Simulation summary

TaRhPt [Pnma] | DFT (r2SCAN) | ΔE<sub>f</sub> -0.68 eV/atom
tetragonal CoNiO<sub>2</sub> [P4/mmm] | r²SCAN+U | ΔE<sub>f</sub> -1.22 eV/atom
trigonal PTe<sub>3</sub> [P321], no spin | r²SCAN+rVV10 | theoretical density 4.20 g cm⁻³ | cohesive energy 2.57 eV/atom
monoclinic CrMn<sub>2</sub>N<sub>5</sub>Ti<sub>2</sub> [Cm] | r²SCAN+rVV10 | volume per atom 10.2 Å³/atom
AcTaO4 [I41/a] | an optimally tuned hybrid (PBE-based) | tuned SR EXX fraction 26.1 % | spread Ω of the Wannier function used in the optimal tuning 1.12 Å²
Li3Ni2Ga3 [Pn-3m] | DFT (r2SCAN) | computed VBM–CBM gap 0.00 eV
orthorhombic AgCaMg [Pnma] | DFT (PBE) | magnetization M 0.00 μ_B/atom
triclinic CuF<sub>6</sub>Os [P-1] | hybrid DFT (HSE06) | max. atomic moment 1.02 μB | saturation magnetic polarisation J<sub>s</sub> 0.00 T
Tl2Ag2TeS [Pm] | hybrid DFT (HSE06) | computed direct gap E<sub>g</sub>^dir 1.24 eV
orthorhombic BiCaK [Pnma] | hybrid DFT (HSE06) | computed VBM–CBM gap 1.51 eV
orthorhombic AuNa<sub>3</sub>O<sub>2</sub> [Fmmm] | DFT (r2SCAN) | volume per atom 17.9 Å³/atom; vs expt.: AuNa3O2 (P42/mnm): volume 17.97 Å³/atom (diffraction)
orthorhombic Cu<sub>2</sub>S<sub>3</sub>Si [Cmc2<sub>1</sub>] | HSEsol | ΔE<sub>f</sub> -0.61 eV/atom
rhombohedral B<sub>14</sub>Mo<sub>4</sub>V [R-3m] | DFT (PBE) | magnetization M 0.00 μ_B/atom
CeIr2Si2 [P4/nmm] | DFT (r2SCAN) | magnetization M 0.00 μ_B/atom
rhombohedral EuF<sub>6</sub>Si [R-3] | DFT (PBE) | max. atomic moment 6.75 μB | saturation magnetic polarisation J<sub>s</sub> 0.60 T | E(lowest non-FM order) − E(FM) 0.0 meV per magnetic atom
tetragonal Cl<sub>3</sub>KMn [I4/mcm] | r²SCAN+U+rVV10 | max. atomic moment 4.46 μB | saturation magnetic polarisation J<sub>s</sub> 0.00 T | E(lowest non-FM order) − E(FM) -38 meV per magnetic atom; vs expt.: Cl3KMn (orthorhombic, Pnma): ordered moment 3.78 μB (for Mn, 1.4 K)
tetragonal CoMn<sub>2</sub>O<sub>6</sub> [P4<sub>2</sub>/mnm] | r²SCAN+U | magnetization M 0.00 μ_B/atom
orthorhombic CrCs<sub>2</sub>Li<sub>3</sub>O<sub>4</sub> [Ibam] | DFT (r2SCAN) | max. atomic moment 1.97 μB | saturation magnetic polarisation J<sub>s</sub> 0.00 T | E(lowest non-FM order) − E(FM) -264.9 meV per magnetic atom
cubic LiLuPtZr [F-43m] | DFT (r2SCAN) | magnetization M 0.00 μ_B/atom
α-F<sub>3</sub>Fe | r²SCAN+U+rVV10 | max. atomic moment 4.08 μB | saturation magnetic polarisation J<sub>s</sub> 0.00 T | E(lowest non-FM order) − E(FM) -127 meV per magnetic atom; vs expt.: ordered moment 4.45 μB (rhombohedral, for Fe, neutron diffraction), saturation magnetisation 0.00402 T (300 K, weak ferromagnetic moment)
CaNi5 [P6/mmm] | DFT (r2SCAN) | max. atomic moment 0.62 μB | saturation magnetic polarisation J<sub>s</sub> 0.37 T | absolute spin polarisation at the Fermi level 68 % | E(lowest non-FM order) − E(FM) 30 meV per magnetic atom
trirutile F<sub>6</sub>Fe<sub>2</sub>Li [P4<sub>2</sub>nm], element: Fe | r²SCAN+U (U by linear response) | band gap calculated with r2SCAN+U using its own U and without V 3.06 eV
hexagonal B<sub>2</sub>Ir<sub>3</sub>Y [P6/mmm] | DFT (r2SCAN) | magnetization M 0.00 μ_B/atom
orthorhombic BiInS<sub>3</sub> [Pnma] | DFT (r2SCAN) | computed direct gap E<sub>g</sub>^dir 2.03 eV; vs expt.: BiInS3 (Pnma): band gap 1.3 eV (film, 500 nm, optical absorption)